Calculated properties

Sn4TiS5Se5, neutral Se-site vacancy (site 4 of 5) in a sheet, periodic cell with 30 atoms | HSE06 hybrid DFT | theoretical widest DOS gap near the Fermi level EF: 1.012 eV | theoretical energy of the lowest unoccupied state relative to the highest occupied state: 1.012 eV
La2MoO6 [P21/c] | HSEsol | theoretical widest DOS gap near the Fermi level EF: 3.849 eV | theoretical energy of the lowest unoccupied state relative to the highest occupied state: 3.849 eV [expt.: La2MoO6 (I-42m): band gap = 3.65 eV (powder, absorption edge from reflection spectrum)]